TaSiC2 [P3m1], +2.25% uniaxial strain along [0001] | PBE | atomic volume 12.6 A^3/atom
Na2WO4 [Fd-3m] | PBEsol | atomic volume 13.5 A^3/atom [measured: volume = 13.59 Å³/atom (298 K, diffraction)]
Fe4CoNi3 [P4mm], +1.2% biaxial strain in the (100) plane | MEAM (force field) | atomic volume 11.6 A^3/atom
ScGa2Al3N6 [Cm] | PET-OMat-S (machine-learned potential) | atomic volume 11.6 A^3/atom
B1 indium(III) nitride | optB88-vdW | atomic volume 12.9 A^3/atom [measured: InN (P63mc): volume = 15.39 Å³/atom (diffraction)]
RuCo3 [Cmmm] | PBE | atomic volume 11.7 A^3/atom
Sc2MgTl [Fm-3m] | PET-OMat-S (machine-learned potential) | atomic volume 22.9 A^3/atom
GdPd3B [Pm-3m] | PBEsol | atomic volume 15.6 A^3/atom [measured: volume = 14.25 Å³/atom (diffraction)]
In6Se7 [P2_1/m] | PET-OMAD-S (machine-learned potential) | atomic volume 25.3 A^3/atom [measured: In6Se7 (P21): volume = 25.55 Å³/atom (diffraction)]
Ni2AgCuAl2 [Amm2], +3.6% biaxial strain in the (001) plane | PBEsol | atomic volume 15.7 A^3/atom
TaMnRuAl [F-43m] | PET-OMat-S (machine-learned potential) | atomic volume 14.2 A^3/atom
Hg2MgSTe2 [Imm2] | SevenNet-0 (machine-learned potential) | atomic volume 32.3 A^3/atom
defect chalcopyrite mercury gallium telluride | LDA | atomic volume 30.7 A^3/atom
AlB4N4P [R3m], +1.5% biaxial strain in the (0001) plane | GFN1-xTB (tight binding) | atomic volume 8.4 A^3/atom
AuLiZn2 [Fm-3m] | PET-OMAD-S (machine-learned potential) | atomic volume 14.3 A^3/atom
V5B2Si [I4/mcm] | PBEsol | atomic volume 10.9 A^3/atom [measured: volume = 11.38 Å³/atom (diffraction)]
RbVF3 [Pm-3m] | PET-OMat-S (machine-learned potential) | atomic volume 15.6 A^3/atom [measured: volume = 14.63 Å³/atom (diffraction)]
ScZnAlC2 [P-4m2], at 6 GPa | PBE | atomic volume 13.0 A^3/atom
Ge3Si [R-3m], +0.5% biaxial strain in the (0001) plane | Tersoff (force field) | atomic volume 22.1 A^3/atom
Ge4SnSiN8 [R3m], +1% biaxial strain in the (0001) plane | revPBE | atomic volume 10.8 A^3/atom
perovskite BaZrS3 [Pnma] | r2SCAN | atomic volume 24.8 A^3/atom
LaBiFe2O6 [R3], spins ferromagnetic | r2SCAN | atomic volume 12.4 A^3/atom
Zn4GeSiO8 [I-4], -1% uniaxial strain along [110] | PBE | atomic volume 12.1 A^3/atom
HfFe6Ge6 [P6/mmm] | MACE-MPA-0 (machine-learned potential) | atomic volume 13.8 A^3/atom [measured: volume = 13.47 Å³/atom (diffraction)]